Computed values

Formula  Space group  Theory  Formation enthalpy [eV/atom]  lab value
copper antimonide (Cu2Sb)  No. 129  RPBE  0.03  formation enthalpy = -12 kJ/mol, or -0.04 eV/atom (thermochemical compilation)